Computed values

CaLu₂CrO₆ (space group R-3, #148)
functional: revPBE
E_form: -2.77 eV atom⁻¹

LuSiGeTaO8 (space group I-4m2)
functional: SevenNet-0 (machine-learned potential)
lowest zone-centre optic mode frequency (negative when imaginary): 106.5 1/cm

Cs₂AgYCl₆ (space group Fm-3m, #225)
functional: DFT-LDA
orientationally averaged effective hole mass (harmonic average): 0.822 mₑ

3R-copper aluminum oxide
functional: r2SCAN meta-GGA
E_form: -2.29 eV atom⁻¹

TiC₃O₈ (space group C2, #5)
functional: HSE06 hybrid DFT
calculated Eg^dir: 4.220 eV

CsAg3S2 (space group C2/m)
functional: PBE+D4
remark: doubtful: it includes the strain energy of another functional's geometry
E_form: -0.42 eV atom⁻¹

CaSrZr2O6 (space group Cmmm)
functional: rigid-ion Morse (force field)
lowest zone-centre optic mode frequency (negative when imaginary): -45.41 1/cm

Sn₃Si₂GeO₁₂ (space group P2, #3), at 2.5 GPa
functional: r2SCAN meta-GGA
conduction-band effective mass: 0.40 mₑ

TiMoAl4 (space group P2/c)
functional: MACE-MPA-0 (machine-learned potential)
lowest zone-centre optic mode frequency (negative when imaginary): 114.4 1/cm

ordered BaHf₀.₅Ti₀.₅Se₃ (space group P-3m1, #164)
functional: SevenNet-l3i5 (machine-learned potential)
E_form: -1.57 eV atom⁻¹

hcp copper (space group P6₃/mmc, #194), +1% biaxial strain in the (11-20) plane
functional: DFT-LDA
cell volume per atom: 11.2 Å³ per atom
measured: unstrained Cu (Fm-3m): volume 11.58 Å³/atom (diffraction)

In3GaAlSb5 (space group R3m)
functional: MACE-MPA-0+D3(BJ) (machine-learned potential)
cell volume per atom: 32.3 Å³ per atom

ordered SrZr₀.₅Ti₀.₅O₃ (space group Amm2, #38), at 6 GPa
functional: LDA+U
calculated Eg^dir: 3.036 eV

Pb₄As (space group I4/mmm, #139)
functional: PBE+rVV10L
mean density of states in a window of roughly ±0.2 eV centred on EF: 0.505 states/eV per atom

GeZnO2 (space group P4mm)
functional: r2SCAN+rVV10
volumetric mass density: 4.919 g/cm^3
nearest-neighbor distance averaged over all atoms: 1.994 angstrom
a: 3.705 angstrom
average of the 4 shortest interatomic distances from the Ge site: 2.068 angstrom

Co2Si (space group Fm-3m)
functional: PET-OMat-S (machine-learned potential)
cell volume per atom: 12.2 Å³ per atom
measured: Co2Si (Pnma): volume 10.89 Å³/atom (diffraction)

cubic silver tantalate, -2% biaxial strain in the (001) plane
functional: DFT (PBEsol)
cell volume per atom: 12.0 Å³ per atom
measured: unstrained AgTaO3 (R3c): volume 12.10 Å³/atom (diffraction)

LaNi₂P₂ (space group I4/mmm, #139), +3.6% shear strain between [110] and [001]
functional: AM05
mean density of states in a window of roughly ±0.2 eV centred on EF: 0.386 states/eV per atom

silicon disulfide (space group P2₁/c, #14), +1% biaxial strain in the (100) plane
functional: revPBE+D3(BJ)
remark: without LO-TO splitting
highest phonon wavenumber at q = 0 (without LO–TO splitting): 595 1/cm
measured: unstrained SiS2 (bulk chain structure of edge-sharing tetrahedra, Ibam): highest zone-centre phonon 630 cm⁻¹ (Raman)

rock-salt tin selenide (space group Fm-3m, #225)
functional: DFT (PBEsol)
volumetric mass density: 6.242 g/cm^3
nearest-neighbor distance averaged over all atoms: 2.974 angstrom
a: 5.947 angstrom
average of the 6 shortest interatomic distances from the Se site: 2.974 angstrom
measured: a = 6.02 Å (cF8); SnSe (Pnma): density 6.18 g/cm³ (theoretical (fully dense) density)

tin nitride (space group I-43d, #220)
functional: GLLB-SC
calculated Eg^dir: 1.133 eV
measured: Sn3N4 (γ, spinel, Fd-3m): band gap 1.55 eV

Y2TaNbO8 (space group C2), -2.25% biaxial strain in the (100) plane, other dimensions held
functional: DFT-LDA
remark: doubtful
conduction-band effective mass: 1.92 mₑ

molybdenum (space group Im-3m, #229)
functional: DFT-LDA
mean density of states in a window of roughly ±0.2 eV centred on EF: 0.619 states/eV per atom
⟨vF⟩: 8.158 10⁵ m/s
Voigt–Reuss–Hill shear modulus: 128.7 GPa
isotropic Young's modulus in the Voigt–Reuss–Hill (VRH) scheme: 336.6 GPa
elastic stiffness coefficient c11: 512.0 GPa
elastic stiffness coefficient c12: 180.4 GPa
measured: shear modulus 125.6 GPa (bcc, polycrystal, 298 K), Young's modulus 330 GPa (bcc), C11 465 GPa (bcc, single crystal), C12 176 GPa (single crystal, 293 K, ultrasonic)

YAl₃O₆ (space group C2/m, #12)
functional: GLLB-SC
remark: doubtful
orientationally averaged effective hole mass (harmonic average): 2.070 mₑ